Simulation summary

| Compound | Space group | Case | Method | Remark | Result | lab value |
|---|---|---|---|---|---|---|
| Ag7PbP3S12 | P2_1/c | - | PBE0 | it relaxed far from the starting structure | volume 22.7 Å³/atom | volume = 21.37 Å³/atom (293 K, diffraction) |
| CoTiO3 (cobalt titanate) | R-3 | - | B3LYP | - | highest phonon at Γ with LO-TO splitting 756 cm⁻¹ | - |
| UAs2 (uranium diarsenide) | P4/nmm | - | r²SCAN+rVV10 | in its own antiferromagnetic order | magnetic moment 0.00 μB/atom | - |
| ZnSb2O6 | P42/mnm | - | optB86b-vdW | - | volume 11.6 Å³/atom | volume = 11.19 Å³/atom (diffraction) |
| GaV4S8 | F-43m | - | vdW-DF-cx | - | lattice constant a 9.543 Å | a = 9.661 Å (300 K, X-ray powder diffraction) |
| Fe2TiO4 (iron orthotitanate) | Imma | - | rVV10 | - | magnetic moment 0.02 μB/atom | Fe2TiO4 (spinel, Fd-3m): saturation moment per atom = 0.0514 μB |
| wurtzite-derived Zn2PN3 | - | - | vdW-DF2 | - | formation energy -0.28 eV/atom | - |
| tetragonal silver indium selenide | - | - | SCAN | - | calculated band gap 0.25 eV | band gap = 1.24 eV (chalcopyrite) |
| rock salt barium selenide | Fm-3m | r2SCAN+rVV10 optimized structure | r²SCAN0 | - | calculated band gap 3.71 eV | band gap = 3.7 eV |
| cubic barium stannate | Pm-3m | - | r²SCAN+D3 | - | calculated band gap 1.68 eV | band gap = 3.1 eV (perovskite) |
| rhombohedral potassium iodate | - | - | LDA | - | volume 15.9 Å³/atom | KIO3 (P1): volume = 17.78 Å³/atom (diffraction) |
| crednerite (CuMnO2) | - | - | SCAN, Reuss's bound, as under hydrostatic pressure | - | bulk modulus 113 GPa | bulk modulus = 116 GPa (monoclinic distorted delafossite, powder, synchrotron XRD in diamond anvil cell) |
| niobium iron antimonide half-Heusler | - | - | PET-OMat, Reuss's bound at 300 K, on a structure that the potential relaxed and DFT didn't | - | bulk modulus 151 GPa | - |
| CdI2-type GeI2 | P-3m1 | on the r2SCAN+rVV10 structure | DD-r²SCANH with spin-orbit coupling | - | calculated least direct gap 2.69 eV | band gap = 2.59 eV (optical measurement) |
| Tl2Te (thallium(I) telluride) | C2/c | - | vdW-DF-cx | - | lattice constant a 15.660 Å; lattice constant b 8.921 Å; lattice constant c 31.049 Å; cell angle β 100.75 degrees | - |
| C14 Laves phase NbFe2 | P6_3/mmc | - | RPBE | - | magnetic moment 0.37 μB/atom | - |